DFT results

* Sr4Ni2O7 [P21/c]: r2SCAN+U mass density 5.38 g/cc, energy above the convex hull of competing phases 14 meV/atom
* Sc6Ge [P21, no. 4]: the learned potential PET-MAD, at its own relaxed structure and not DFT's MLIP-relaxed volume 23.20 Å³/atom, MLIP formation energy (MLIP-relaxed structures) -0.297 eV atom⁻¹, MLIP energy above competing phases (MLIP-relaxed structures) 61 meV/atom
* CuIn2Ge2N5 [Pbcn]: DFT-r2SCAN net magnetic moment μ 0.00 Bohr magnetons per atom
* Hg2PoTe [Cmmm, no. 65], (010) slab: r2SCAN+rVV10 vacuum work function 4.93 eV
* MnV11N6H2 [Cm, no. 8]: DFT-r2SCAN shear modulus 148 GPa, tensile modulus 372 GPa
* ThTe2I2 [C2/m, no. 12]: DFT-HSE06 calculated band gap E_g 1.43 eV
* dolomite CaMg(CO3)2 [R-3, no. 148]: DFT-r2SCAN atomic volume 10.6 Å³/atom; vs measured: volume 10.72 Å³/atom (diffraction)
* SrCa(CO3)2 [R-3]: DFT-r2SCAN heat of formation -2.43 eV atom⁻¹
* Ga3O4 [R3m]: DFT-r2SCAN net magnetic moment μ 0.00 Bohr magnetons per atom
* InSbS [R-3m]: r2SCAN+rVV10 K_0 27 GPa
* Y6TiF22 [P-1, no. 2]: r2SCAN+rVV10 heat of formation -4.35 eV atom⁻¹
* ZnGa2SiS6 [C2, no. 5]: r2SCAN+rVV10 net magnetic moment μ 0.00 Bohr magnetons per atom